Simulation summary

## U4Ru7As6 (#229)
GGA-PBE results
largest atomic moment: 1.56 μB
magnetisation: 0.00 T
size of the spin polarisation at Fermi level: 0.0 %
lead of parallel spins over the best other order: -14 meV per magnetic atom

## KVF3 (#194)
r2SCAN+U results
largest atomic moment: 2.19 μB
magnetisation: 0.00 T
lead of parallel spins over the best other order: -130 meV per magnetic atom

## NaMnGe (#129)
r²SCAN results
largest atomic moment: 3.91 μB
magnetisation: 0.70 T
size of the spin polarisation at Fermi level: 12 %
lead of parallel spins over the best other order: 16 meV per magnetic atom

## LiNiAsO4 (Cmcm)
r2SCAN+U results
largest atomic moment: 1.72 μB
magnetisation: 0.00 T
lead of parallel spins over the best other order: -7 meV per magnetic atom

## CuVBr4 (Cmcm)
r2SCAN+U+rVV10 results
remark: the magnetic order is undecided
largest atomic moment: 2.00 μB
magnetisation: 0.16 T
lead of parallel spins over the best other order: 3.5 meV per magnetic atom

## Gd(OH)3 (#176)
GGA-PBE results
largest atomic moment: 6.87 μB
magnetisation: 0.00 T
lead of parallel spins over the best other order: -1 meV per magnetic atom
measured: saturation moment per atom 0.9986 μB (powder, in a saturating field, 2 K, SQUID magnetisation)

## TlCrF3 (I4/mcm)
r2SCANh results
largest atomic moment: 3.09 μB
magnetisation: 0.00 T
lead of parallel spins over the best other order: -7 meV per magnetic atom

## Gd3Ni2 (#116)
GGA-PBE results
largest atomic moment: 6.97 μB
magnetisation: 0.00 T
size of the spin polarisation at Fermi level: 0.0 %
lead of parallel spins over the best other order: -1 meV per magnetic atom
measured: Gd3Ni2 (C2/m): net moment 4.2 μB/atom (at 5 K, by magnetisation, on a polycrystal)